Simulation summary

In2SbAs (I-42d), start: HSE06 | GW (G₀W₀@HSE06) | calculated bandgap energy 0.33 eV; vs lab value: InAs0.50Sb0.50 (alloy, zinc blende, F-43m): band gap 0.11 eV (film, 5 K, magneto-infrared transmission)